Computed values

DFT-PBEsol gives Ti4AlGeN2 in P-6m2 (remark: without LO-TO splitting) a highest-frequency Γ mode without LO–TO splitting of 610 1/cm. DFT-PBEsol predicts that GaSiCN in P3m1 (using the AlSiCN cell parameters) has a calculated smallest direct gap of 3.112 eV. DFT (r2SCAN) gives Rb2Cd2F4BrCl in I4mm an a-axis length of 6.006 Å, a c-axis length of 13.11 Å, a mass per unit volume of 4.123 g/cm³ and a mean nearest-neighbour (NN) spacing of 2.403 Å. DFT-PBEsol predicts that ScCo2In in Cmmm has an atomic volume of 14.3 Å³/atom. hybrid DFT (HSE06) predicts that SnHgS2 in P3m1 (+0.5% uniaxial strain along [11-20]) has an E_strained − E_unstrained of 0.167 meV per atom and a uniaxial stress σ (positive in tension) of 0.348 GPa. DFT (r2SCAN) predicts that Ti2VBi in P4/mmm (remark: without LO-TO splitting) has a highest-frequency Γ mode without LO–TO splitting of 265 1/cm. DFT-PBEsol gives AlCo3Pt2 in P2/m (using the FeCo3Pt2 cell parameters) a calculated VBM–CBM gap of 0.00 eV. DFT (r2SCAN) gives ordered ZnAl0.75Ga0.25PO in P1 a mean nearest-neighbour (NN) separation for aluminum of 1.805 Å. DFT-PBEsol predicts that ordered PbS0.125Se0.75Te0.125 in Cmmm has an E_form of -0.52 eV per atom. r²SCAN+D3(BJ) gives SnS2 in R-3m (-1.6% biaxial strain in the (0001) plane) an a-axis length of 3.601 Å, a c-axis length of 54.21 Å, a mass per unit volume of 4.489 g/cm³, a mean nearest-neighbour (NN) spacing of 2.553 Å, a minimum distance from Sn to its nearest neighbors of 2.553 Å and a maximum first-shell bond length around tin of 2.553 Å. Experiment gives unstrained SnS2 (rhombohedral R-3m) a = 3.64, c = 53 Å. Experiment gives unstrained SnS2 (α) a density of 4.5 g/cm³. DFT (r2SCAN) gives Hf2Si in I4/mcm a lowest optical phonon frequency at Γ (imaginary shown as negative) of 109.1 1/cm. DFT (r2SCAN) predicts that Ga2AlN2P in P3m1 has a lowest optical phonon frequency at Γ (imaginary shown as negative) of 95.52 1/cm. AM05 gives Y2Ir2Cu in Immm a density of electronic states g(E) within roughly 0.2 eV on either side of the Fermi level of 0.606 states/eV per atom. hybrid DFT (HSE06) gives Ba2SiO4 in Fddd (using the Sr2SiO4 cell parameters) a calculated smallest direct gap of 6.077 eV. DFT (LDA) predicts that Na4H2O2BrCl in Pm has a calculated smallest direct gap of 3.603 eV. DFT (r2SCAN) gives Ga2AlP2As in Cm a low-frequency dielectric constant of 11.2. DFT-PBEsol predicts that PbZn3Se4 in R3m has an E_form of -0.53 eV per atom. DFT (r2SCAN) gives BaCaIrAgN in Imma (-1% biaxial strain in the (001) plane) an atomic volume of 22.2 Å³/atom. hybrid DFT (HSE06) predicts that TiCoAl in I4mm has an atomic volume of 13.3 Å³/atom. DFT-PBEsol predicts that KNa2Au3C6 in C2/m has a polycrystalline P-wave velocity of 3.778 km s⁻¹, a transverse acoustic velocity v_T in polycrystalline form of 2.051 km s⁻¹ and a Debye temperature from elastic wave velocities of 251.6 K. PET-OMAD-S+D3(BJ) (machine-learned potential) gives LaYW2N6 in Amm2 a K_0 of 145 GPa. r²SCAN+SOC predicts that Zr5Zn in P4/mmm has an E_form of -0.07 eV per atom. DFT (r2SCAN) predicts that SrP in P-6m2 (using the CaP cell parameters) has a calculated smallest direct gap of 1.385 eV. SevenNet-l3i5 (machine-learned potential) gives Hf3WO8 in Immm an arithmetic mean of the Voigt and Reuss shear moduli of 67.19 GPa, a polycrystalline Young's modulus (Hill) of 181.1 GPa, a ν (Hill average) of 0.348, a polycrystalline P-wave velocity of 5.584 km s⁻¹, a transverse acoustic velocity v_T in polycrystalline form of 2.698 km s⁻¹ and a Debye temperature from elastic wave velocities of 386.9 K. DFT (r2SCAN) gives SrCoO6I in P312 (on the lattice of SrRhO6I) a calculated smallest direct gap of 1.888 eV. DFT-PBEsol gives scheelite-type LuVO4 in I41/a ([100], [001] shear strain component = +4.5%) a lowest optical phonon frequency at Γ (imaginary shown as negative) of 107.2 1/cm, an average high-frequency dielectric constant of 5.349 and a mean long-wavelength refractive index of 2.313. DFT (r2SCAN) predicts that ZrRuGa in Imma has an E_form of -0.58 eV per atom. evGW0@r²SCAN gives PtS2 in R-3m ((0001) plane strained biaxially by -1.2%) a calculated VBM–CBM gap of 1.40 eV. When unstrained PtS2 (P-3m1) is measured, the band gap is 0.95 eV (layer-type structure). PBEsol+D3(BJ) gives Mg2NaAlTe4 in I-42m (remark: doubtful: it relaxed to a cell whose proportions differ from the given one's by over 8%) an atomic volume of 31.8 Å³/atom. HISS+SOC gives BeZn3Se2Te2 in Pmm2 (at 1.5 GPa) a calculated smallest direct gap of 2.605 eV. DFT (r2SCAN) predicts that Mo3Rh2Ni in P-6m2 has an a-axis length of 2.731 Å, a c-axis length of 13.09 Å, a mass per unit volume of 10.85 g/cm³ and a mean nearest-neighbour (NN) spacing of 2.674 Å. PBEsol+D3 predicts that SeOF2 in P21/m (at 3 GPa) has an atomic volume of 12.8 Å³/atom. As measured, SeOF2 (Pca21) at ambient pressure has a volume of 16.44 Å³/atom (diffraction).